{"compound": "tungsten sulfide selenide", "space_group": "P-6m2, no. 187", "method": "PBE+D3(BJ)", "m_e* [mₑ]": 0.57}
{"compound": "double perovskite barium yttrium tantalate", "space_group": "Fm-3m, no. 225", "method": "HSE06@PBE", "theoretical smallest direct gap [eV]": 5.227, "experiment": "band gap = 4.6 eV (powder, diffuse reflectance)"}
{"compound": "2H-copper aluminum dioxide", "method": "PBE", "V/N [Å³ per atom]": 10.4, "experiment": "volume = 9.99 Å³/atom (diffraction)"}
{"compound": "Hf2ZrS6", "space_group": "R-3, no. 148", "method": "PBE0@PBE", "theoretical smallest direct gap [eV]": 3.113}
{"compound": "Sn2Si3Ge5", "space_group": "I-4m2, no. 119", "system": "-0.8% uniaxial strain parallel to [110]", "method": "PBEsol", "mean strain normal to the load axis [%]": 0.236}
{"compound": "Ni2SeTe", "system": "sheet, -1.2% uniaxial strain along a shortest lattice vector", "method": "PBE", "density of electronic states g(E) within roughly 0.2 eV on either side of the Fermi level [states/eV per atom]": 0.968, "strain energy per atom [meV/atom]": 0.656, "2D uniaxial stress σ (positive in tension) [N/m]": -0.487}
{"compound": "GaAlN2", "space_group": "P3m1, no. 156", "method": "LDA", "lowest zone-center optical phonon frequency (negative if imaginary) [cm^-1]": 184.0, "ε_∞ (isotropic average)": 5.005, "direction-averaged n(0)": 2.237, "birefringence (n_e − n_o)": 0.036, "experiment": "Al0.5Ga0.5N (alloy, P63mc): electronic permittivity = 4.4 (film, in the basal plane, infrared ellipsometry)"}
{"compound": "Pt3Cd3Sn2", "space_group": "Pm, no. 6", "method": "PET-OMat-S (machine-learned potential)", "V/N [Å³ per atom]": 20.2}